Computed values

potassium niobium sulfide (KNbS2) in P21/m by r2SCAN+rVV10 → rigidity modulus 43 GPa, tensile modulus 108 GPa
K2PrSbS4 in P2/c, (100) surface plane by r2SCAN+rVV10 (remark: may be polar) → E_surf 1.07 J m-2
cuprite (dicopper oxide), temperature: 600, bands: hse06, carriers: holes, doping: 21 by r2SCAN's bands fitted to HSE06's (with spin-orbit coupling) → bandgap of the input band structure (HSE06 with SOC) 1.92 eV
potassium lutetium magnesium sulfide (KLuMg6S8) in P-3m1 by r2SCAN → net magnetization 0.00 Bohr magnetons per atom
bismuth thorium telluride (BiTh3Te2) in P-3m1 by isotropic Eliashberg theory in PBEsol → superconducting Tc within the isotropic approximation to Eliashberg theory 0.0 K
intermetallic Na2PdSn in F-43m by r2SCAN+rVV10 → bulk modulus 52 GPa
Al2SiO5 in C2/c by r2SCAN → density 3.71 g cm⁻³, signed distance to the hull of all other phases (positive above) 33 meV/atom, cohesive energy (E_coh) 6.42 eV per atom; vs measured: Al2SiO5 (andalusite, Pnnm): density = 3.2 g/cm³ (293 K)
tellurium(IV) oxide in Fdd2 by HSE06 → theoretical smallest direct band-gap energy Eg,dir 5.24 eV, theoretical SOC-corrected band gap 4.42 eV, density 5.38 g cm⁻³, signed distance to the hull of all other phases (positive above) 33 meV/atom; vs measured: TeO2 (alpha-TeO2 (paratellurite), P41212): smallest direct gap = 3.79 eV (powder, diffuse reflectance spectroscopy); TeO2 (paratellurite, P41212): density = 5.9 g/cm³ (single crystal, 293 K); TeO2 (α, P41212): optical gap = 3.75 eV